Computed values

kagome Fe3Sn2
functional: PBE0
lattice constant a: 5.388 Å
lattice constant c: 20.608 Å
observed: a = 5.344, c = 19.845 Å (rhombohedral)

orthorhombic As2BaZn2
functional: r2SCAN
volume: 23.2 Å³/atom
observed: volume = 23.19 Å³/atom (diffraction)

zinc-blende aluminium antimonide
functional: PBEsol
elastic constant C33: 80.8 GPa
elastic constant C44: 37.1 GPa
elastic constant C66: 37.1 GPa
observed: C44 = 41.55 GPa (sphalerite, 300 K, ultrasonic wave propagation)

antifluorite diberyllium carbide
functional: HSE06
calculated band gap: 1.92 eV